DFT results

Ag2BC in P-6m2; PBEsol; volume per atom: 13 Å3/atom
C49 TiSi2 in Cmcm; PBEsol; volume per atom: 14 Å3/atom [measured: TiSi2 (Fddd): volume = 14.14 Å³/atom (diffraction)]
AlB3P4 in P-43m; PET-OMat-S (machine-learned potential); volume per atom: 14 Å3/atom
YRu2Si2 in I4/mmm; PBEsol; volume per atom: 16 Å3/atom
C5Si3 in P3m1; rev-vdW-DF2; volume per atom: 9 Å3/atom
CsK3Cl2I2 in I4/mmm; r2SCAN; volume per atom: 42 Å3/atom
In6Te2SeS3 in Cm; PBE+D3(BJ); volume per atom: 30 Å3/atom
LaCu2Ni3 in P6/mmm; optB86b-vdW; volume per atom: 15 Å3/atom
ferroelectric LiNbO3 in R3c; PBE; volume per atom: 11 Å3/atom [measured: volume = 10.63 Å³/atom (293 K, diffraction)]
BaSrHf6O12 in R3m; MACE-MPA-0 (machine-learned potential); volume per atom: 13 Å3/atom
In2GaSb3 in Imm2; PET-OMAD-S (machine-learned potential); volume per atom: 32 Å3/atom
Ca4Te3Se in Pm-3m; PBEsol; volume per atom: 30 Å3/atom
In3Al2GaP3As3 in Cm; PET-OMAD-S (machine-learned potential); volume per atom: 24 Å3/atom
Pt4Ag4MgPb3 in Pmm2; LDA; volume per atom: 19 Å3/atom
Ca3AsBr3 in Pm-3m; PBEsol; volume per atom: 29 Å3/atom
ordered Ga0.6Al0.4Sb in Imm2; PET-OMAD-S (machine-learned potential); volume per atom: 29 Å3/atom
ordered Zn0.5Hg0.5Te in P-4m2; r2SCAN; volume per atom: 32 Å3/atom
AlP in C2/m; PET-OMAD-S (machine-learned potential); volume per atom: 21 Å3/atom
Au in Fm-3m; EAM (force field); volume per atom: 17 Å3/atom [measured: volume = 16.96 Å³/atom (diffraction)]
Ba3SrTaNbO9 in P3m1; r2SCAN; volume per atom: 16 Å3/atom
SnSiC2 in P63mc; MACE-MPA-0+D3(BJ) (machine-learned potential); volume per atom: 13 Å3/atom
CdMgZn2Se4 in P-42m; WC; volume per atom: 25 Å3/atom
WMo2ReS8 in Pm; PBE+D3(BJ); volume per atom: 17 Å3/atom
Ni in Fm-3m; EAM (force field); volume per atom: 11 Å3/atom [measured: volume = 10.94 Å³/atom (diffraction)]